Computed values

We ran DFT-HSE06 on a (110) thin film of Ca3Pd2Au (slab thickness of about 7 Å) and found that its work function is 3.13 eV.
When the Sn(Ge) defect (6-fold site) in BaGe7P12 (R-3) (1-in-14 replacement) is calculated with DFT-HSE06, the calculated widest gap near the Fermi level is 1.715 eV and the calculated gap between filled and empty levels is 1.715 eV. Measurements on undoped BaGe7P12 (R-3) find a band gap of 1.6 eV (powder, diffuse reflectance).
When the (010) surface of InAlTe3 (P21/c) (12.2 Å film) is calculated with DFT (LDA), the electron affinity is 4.87 eV.
When RuRh8 (I4/mmm) is calculated with WC, the density of states within about 0.2 eV of the Fermi level is 1.130 states/eV per atom.